First-principles data

At the vdW-DF3-opt1 level, AlNbO$_4$ (space group F$\bar{4}$3m) (remark: doubtful) shows an electron effective mass of 0.70 m₀.
At the vdW-DF-C09 level, MgTi2O4 (space group Fd-3m) (remark: without LO-TO splitting) shows a highest optical phonon frequency at Γ of 647 cm^-1.
According to N12, MgCu2GeTe4 (space group I-42m) (remark: doubtful: the gap is so narrow that the bands may be inverted) has an electron effective mass of 0.04 m₀.
According to PET-OMat-S (machine-learned potential), ordered Cd$_{0.5}$Hg$_{0.25}$Zn$_{0.25}$Te (space group Cm) has a formation energy per atom of -0.38 eV atom⁻¹.
At the HSE06 level, ordered AlSb$_{0.6}$As$_{0.4}$ (space group Cm) (remark: doubtful) shows an electron effective mass of 0.37 m₀.
At the N12 level, L10 PdCu (space group P4/mmm) shows a volume of 13.3 Å³/atom. Experimentally, PdCu (Pm-3m) has a volume of 13.34 Å³/atom (diffraction).
At the r2SCAN+D3(BJ) level, TiS3 (space group Cmcm) shows a computed electronic band gap of 0.40 eV. In experiments on TiS3 (P21/m), the band gap is 0.9 eV (77 K, photocurrent spectroscopy).
According to PBEsol, BaMgAg (space group P4/nmm) has a ρλ along the c-axis of 34.56 10⁻¹⁶ Ω m², a Poisson's ratio from the Hill-averaged bulk and shear moduli of 0.375, a polycrystalline longitudinal sound velocity of 2.617 km s⁻¹, a transverse sound velocity v$_t$ of the polycrystalline aggregate of 1.170 km s⁻¹ and a θ$_D$ from elastic constants of 126.2 K.
According to SevenNet-l3i5 (machine-learned potential), CdGdPtGe$_2$ (space group I$\bar{4}$m2) (remark: without LO-TO splitting) has a highest optical phonon frequency at Γ of 254 cm^-1.
At the HSE06 level, palmierite-type Ba3Nb2O8 (space group R-3m) (-2% biaxial strain in the (10-10) plane) shows a computed lowest direct bandgap of 6.288 eV.
At the LDA level, Ag$_2$Ni$_3$Sn$_2$ (space group R$\bar{3}$m) shows a formation energy per atom of -0.04 eV atom⁻¹.
According to PBEsol, CaMg$_2$Sb$_2$ (space group P$\bar{3}$m1) (under biaxial strain of +2% in the (0001) plane) has an a of 4.736 Å, a cell length c of 7.364 Å, a mass density of 3.857 g/cm^3, an average nearest-neighbor distance ⟨d$_{NN}$⟩ of 2.958 Å, a shortest Sb–neighbor distance in the first coordination shell of 2.882 Å and a maximum first-shell bond length around antimony of 3.259 Å. Experimentally, unstrained CaMg2Sb2 (Al2CaSi2 type, P-3m1) has a = 4.66, c = 7.58 Å (X-ray diffraction) and a density of 3.95 g/cm³ (direct density measurement).
At the DSH level, ordered Cd$_{0.25}$Zn$_{0.75}$Se$_{0.5}$Te$_{0.5}$ (space group R3m) shows a computed electronic band gap of 1.20 eV.
According to r2SCAN, RbBaHgSb (space group F$\bar{4}$3m) has a lowest zone-center optical phonon frequency (negative if imaginary) of 41.50 cm^-1, an average lattice thermal conductivity at room temperature of 0.441 W m-1 K-1 and an average lattice thermal conductivity of the isotopically pure crystal at room temperature of 0.441 W m-1 K-1.
According to PBEsol, NaBe$_4$P$_3$ (space group R$\bar{3}$m) has a compression modulus of 70 GPa.
At the r2SCAN level, CuGaSiSe$_4$ (space group I$\bar{4}$) shows an electron effective mass of 0.22 m₀.
At the r2SCAN+SOC level, Li$_3$CuCl$_4$ (space group R3m) shows a reciprocal of the direction-averaged inverse hole effective mass of 1.824 m₀.
At the HSE06 level, Sn$_4$CdSeTe$_4$ (space group R3m) (remark: doubtful: the gap is so narrow that the bands may be inverted) shows an electron effective mass of 0.13 m₀.
According to HSE06, Ca4PBiCl2 (space group P2/m) has a formation energy per atom of -1.60 eV atom⁻¹.
According to HSE06, MgSc2Hf (space group P4/mmm) has a compression modulus of 62 GPa.
At the SevenNet-l3i5 (machine-learned potential) level, La$_2$Ni$_4$AsPN$_2$ (space group Amm2) shows an arithmetic mean of the Voigt and Reuss shear moduli of 52.97 GPa, a Hill Young's modulus E$_H$ of 141.9 GPa, a maximum zone-centre phonon frequency ω$_{max}$ of the modelled cell of 453.2 cm^-1, a LaNi$_2$AsN–LaNi$_2$PN mixing energy (Cmcm endmembers as reference) of -7.404 meV/atom, a Poisson's ratio from the Hill-averaged bulk and shear moduli of 0.340 and a polycrystalline longitudinal sound velocity of 5.381 km s⁻¹.
At the rVV10 level, CaGe3S4 (space group Pm) (-1.2% biaxial strain in the (010) plane) shows an elastic strain energy of 1.741 meV/atom and a ⟨σ$_∥$⟩ (tension positive) of -1.062 GPa.
According to r2SCAN, CoAl (space group P6/mmm) has a magnetic moment per atom of 0.68 μ_B/atom.
According to HSE06+BSE, MnAlF$_5$ (space group Immm) (under biaxial strain of +1.6% in the (100) plane) has a binding energy E$_{bind}$ of the lowest momentum-direct exciton of 2.377 eV and a refractive index at λ = 589 nm from the Bethe–Salpeter equation of 1.402.